{"formula": "zinc-blende CdSe", "sg": "F-43m", "case": "at 8 GPa", "lab value": "CdSe (P63mc) at ambient pressure: volume 28.05 Å³/atom (diffraction)", "xc": "PBEsol", "mean atomic volume [Å³ per atom]": 25}
{"formula": "Li2WO4", "sg": "Fd-3m, No. 227", "xc": "SevenNet-l3i5 (machine-learned potential)", "remark": "without LO-TO splitting", "maximum zone-center phonon frequency (no LO-TO splitting) [1/cm]": 879}
{"formula": "SiGe2N4", "sg": "P21/m, No. 11", "case": "at 4 GPa", "xc": "PBEsol", "mean atomic volume [Å³ per atom]": 11}
{"formula": "Sb2Se2Te", "sg": "R-3m", "case": "+2% biaxial strain in the (0001) plane", "lab value": "unstrained Sb2Se2Te (R3m): volume 28.79 Å³/atom (diffraction)", "xc": "PBE+D3(BJ)", "mean atomic volume [Å³ per atom]": 28}